Simulation summary

## 4H-SiC in #186, Se_Si (site 2 of 2), 1 of 16 replaced
r²SCAN results
substitution energy: 6.7 eV

## tetragonal KMnCl3 in #127
DD-r²SCANH results
remark: not the ground state
net magnetization: 1.0 Bohr magnetons per atom

## tetragonal V2Pd9Bi in #123, v_Pd^{0} (site 4 of 4), 24-atom supercell, referenced to the pure elements
r²SCAN results
remark: doubtful
defect formation enthalpy ΔHf: 1.3 eV

## (110) tetragonal W2IrPt surface in #123, 9.6 Å thick
HSE12s results
remark: doubtful
DOS within ~0.2 eV of EF: 0.594 states/eV per atom

## LaPd2SbP in P4/nmm
HSE06 results
computed band gap: 0.0 eV

## PtAgBi2 in P-3m1, (10-10) surface, 11.5 Å film
r²SCAN results
surface energy σ: 0.6 J/m^2

## trigonal Sr3HfGe2O9 in #164, S_O (next to 1 Ge and 1 Hf), 1 of 27 replaced
PBEsol results
computed largest energy gap near the Fermi level: 2.063 eV
computed energy of the lowest unoccupied state relative to the highest occupied state: 2.063 eV

## trigonal Sc2AgAuAl2 in #143
PET-OMAD-S (machine-learned potential) results
remark: doubtful
enthalpy of mixing ΔH_mix from the P-62c end members ScAuAl and ScAgAl: 1.614 meV per atom

## (110) orthorhombic Tl2Cu2SnSe4 surface in #42, 16.0 Å thick
PBEsol results
electron affinity (EA): 4.6 eV

## TaV2Ga in P4/mmm, Pb substituting for Ga, 1 in 8
r²SCAN results
DOS within ~0.4 eV of EF: 0.812 states/eV per atom

## tetragonal SrLa3Au4 in #123, V_La^{0} (site 1 of 3), calculated in a cell of 32 atoms
PBEsol results
DOS within ~0.4 eV of EF: 0.797 states/eV per atom

## Mg2LaPt in Cmcm
PET-OMAD-S (machine-learned potential) results
isotropic shear modulus μ (Hill approximation): 27.50 GPa
modulus of elasticity (Hill average): 71.69 GPa
Poisson's ratio (Hill): 0.304
longitudinal sound velocity vl (polycrystalline): 3.757 km s⁻¹
aggregate shear-wave velocity VS: 1.995 km s⁻¹
Debye characteristic temperature from elastic data: 233.4 K

## (101) tetragonal Ca3Ga2O6 surface in #139, 7.4 Å thick
PET-OMAD-S (machine-learned potential) results
surface energy σ: 0.8 J/m^2

## tetragonal Ta2WO6 in #136
TM results
computed band gap: 0.0 eV

## (100) monoclinic SnGe3 surface in #5, 16.7-Å-thick slab passivated with hydrogen
r²SCAN results
computed band gap: 0.6 eV

## tetragonal SrNiGe3 in #107, Co_Ni, 1 of 5 replaced
r²SCAN results
a-axis length: 4.358 Å
c-axis length: 9.977 Å
avg. dopant–NN distance (5 neighbors): 2.348 Å
ΔV/V (per-atom volumes): -0.258 %

## (001) tetragonal Hf4TiN5 surface in #87, 8.9 Å thick
r²SCAN results
electron work function: 2.0 eV

## rhombohedral Zr4SO3H4Br4 in #160
rev-vdW-DF2 results
formation energy from the elements: -1.7 eV per atom

## rhombohedral In2ZrBr6 in #148
rev-vdW-DF2 results
formation energy from the elements: -1.4 eV per atom

## CrF5 in Pbcm
r²SCAN+rVV10 results
remark: doubtful
a-axis length: 7.482 Å
b: 7.499 Å
experiment: a = 7.829, b = 7.534, c = 5.518 Å (on the paper's own axes)

## tetragonal CaAu2O4 in #88
r²SCAN+D4 results
computed largest energy gap near the Fermi level: 2.065 eV
computed energy of the lowest unoccupied state relative to the highest occupied state: 2.065 eV

## (110) tetragonal Ti2MnIn surface in #123, 8.5 Å thick
LDA results
electron work function: 4.6 eV

## tetragonal Sc3Pd12Al in #123, B_i^{0}, calculated in a cell of 32 atoms
PBEsol results
DOS within ~0.4 eV of EF: 0.486 states/eV per atom

## triclinic La6Sn2Te3S in #2, Hf_La (next to 2 S, 1 Sn and 3 Te), 1 of 18 replaced
r²SCAN results
remark: doubtful: the result may have an error that comes from the set-up or the analysis
avg. dopant–NN distance (6 neighbors): 3.076 Å

## (010) monoclinic Pb3SSe2 surface in #11, 8.5 Å thick
HSE06 results
nearest-neighbor distance averaged over all atoms: 2.789 Å
separation of the film's two opposite outermost atomic planes: 6.548 Å
smallest interatomic separation: 2.725 Å

## (11-20) rhombohedral Ag4Cu3Al surface in #160, 4.2 Å thick
r²SCAN results
surface energy σ: 1.2 J/m^2

## orthorhombic Si2GeSn in #24, Ga_Si (next to 2 Ge and 2 Si), 1 of 16 replaced
HSE06 results
remark: doubtful: it includes the strain energy of another functional's geometry
substitution energy: 0.3 eV

## monoclinic Sr2Bi2O2S3 in #12
HSE06 results
computed largest energy gap near the Fermi level: 2.103 eV
computed energy of the lowest unoccupied state relative to the highest occupied state: 2.103 eV

## SrMgCu10 in Pmmm, neutral Cu vacancy (site 2 of 5), 24-atom cell, from the pure elements
r²SCAN results
defect formation enthalpy ΔHf: 1.1 eV

## tetragonal Au8AgZn5 in #82
r²SCAN+SOC results
DOS within ~0.4 eV of EF: 0.274 states/eV per atom

## triclinic SrInBF6 in #1, 2D sheet, 2-layer stack
vdW-DF results
remark: doubtful
ionization potential (IP): 7.3 eV

## (11-20) trigonal ZrNb2WN4 surface in #156, 4.5 Å thick
optPBE-vdW results
DOS within ~0.2 eV of EF: 0.670 states/eV per atom